Computed values

fluorite-type cobalt disilicide (space group Fm3̄m, #225); LDA; average volume per atom 12.3 Å^3/atom; vs experiment: volume 12.87 Å³/atom (diffraction)